compound & symmetry & system & method & remark & result & observed \\
\hline
rhombohedral RbLi2YCl6 & R-3, no. 148 & in the unit cell of RbLi2BiCl6 & DFT-PBEsol & - & mean nearest-neighbour distance 2.635 Å; ⟨dNN⟩ (Y site, 6-fold coordination) 2.625 Å & - \\
triclinic C6H8N3O5Re & P-1, no. 2 & 4 GPa & r2SCAN+rVV10 & - & average volume per atom 8.6 Å³/atom & C6H8N3O5Re (P-1) at ambient pressure: volume 10.56 Å³/atom (292 K, diffraction) \\
tetragonal ScRhPtSn & I-4m2, no. 119 & - & WC & doubtful: the average over energy may be far from the value at the Fermi level itself, and can even change the other way & DOS near EF (about ±0.2 eV) 0.445 states/eV per atom & - \\
tetragonal Mg4CuGa & I422, no. 97 & 6 GPa & WC & - & calculated energy gap 0.00 eV & - \\
monoclinic TaNbAs2 & Pc, no. 7 & in the unit cell of TaNbP2 & DFT-r2SCAN & - & mean nearest-neighbour distance 2.535 Å; ⟨dNN⟩ (As site, 6-fold coordination) 2.537 Å & - \\
cubic NbMoRuPt & F-43m, no. 216 & - & DFT-HSE06 & - & DOS near EF (about ±0.2 eV) 0.799 states/eV per atom; Fermi velocity averaged over the Fermi surface 4.397 10⁵ m/s & - \\
Ni2CuPb & Pmmn & - & DFT-PBEsol & doubtful: the average over energy may be far from the value at the Fermi level itself, and can even change the other way & DOS near EF (about ±0.2 eV) 0.559 states/eV per atom & - \\
CdTiO3 & Pnma & +0.8% uniaxial strain along [001] & EV93 & - & calculated energy gap 2.35 eV & unstrained CdTiO3 (Pnma): band gap 2.8 eV (powder, diffuse reflectance) \\